Experimentally, TiO2 (P42/mnm) has an electronic permittivity of 6.34 (average over crystal directions). DFT-HSE06 gives brookite TiO2 (Pbca) an ε_∞ of 5.61, a lowest optical phonon frequency at Γ of 123 cm^-1 and a highest phonon frequency at Γ with the non-analytical term correction of 893 cm^-1.